Computed values

In the lab, unstrained CuAlS2 (I-42d) shows a static permittivity of 7. Calculations on CuAlS2 (P63/mmc) (ε = +2.4% along [11-20], all other strain components zero) with DFT (PBEsol) yield a static k value of 10.0.
With DFT (r2SCAN), we obtain for RbH (P63/mmc) a static k value of 6.8.
Calculations on MgZn5O6 (P-3m1) (-0.5% uniaxial strain along [0001]) with DFT (r2SCAN) yield a static k value of 20.7.
With DFT (PBEsol), we obtain for Mg3GeS4 (I-42m) a static k value of 10.3.
As measured, unstrained ZnP2 (P21/c) has a static permittivity of 9.3 (along c). Calculations on α-ZnP2 (P43212) (-2.25% uniaxial strain along [001]) with DFT (PBEsol) (remark: doubtful) yield a static k value of 11.1.
With DFT (r2SCAN), we obtain for orthorhombic ZrMo2O8 a static k value of 11.8.
With DFT (PBEsol), we obtain for Sr2ZnCdO2Se2 (Cm) a static k value of 11.1.
Calculations on LiCdInSe3 (Cm) (+1.2% isotropic strain within the (001) plane) with DFT (PBEsol) (remark: doubtful) yield a static k value of 10.0.
Calculations on Mg3CdTe4 (P-43m) with DFT (PBEsol) yield a static k value of 8.7.
Calculations on Ca4AsSe2Cl (I4/mmm) with DFT (PBEsol) (remark: doubtful) yield a static k value of 13.2.
Calculations on Rb2AgRhH6 (P-3m1) (-3% isotropic strain within the (0001) plane) with DFT (r2SCAN) yield a static k value of 7.8.
With DFT (r2SCAN), we obtain for Pb3SnO6 (R-3) (+2% uniaxial deformation along [11-20]) a static k value of 63.0.
Calculations on MgLa2SiO6 (I4/m) (-1.2% isotropic strain within the (001) plane) with DFT (PBEsol) yield a static k value of 23.5.
Calculations on Ba2HfO4 (I4/mmm) with DFT (PBEsol) yield a static k value of 35.9.
Calculations on YCuSe2 (C2/m) with DFT (r2SCAN) yield a static k value of 14.3.
In experiments on unstrained Sr3Ti2O7 (Ruddlesden-Popper n=2, I4/mmm), the static permittivity is 57.9 (ceramic, 300 K, dielectric measurement). With DFT (PBEsol), we obtain for n = 2 Ruddlesden–Popper Sr3Ti2O7 ([100]–[001] shear strain: +1.5%) a static k value of 128.7.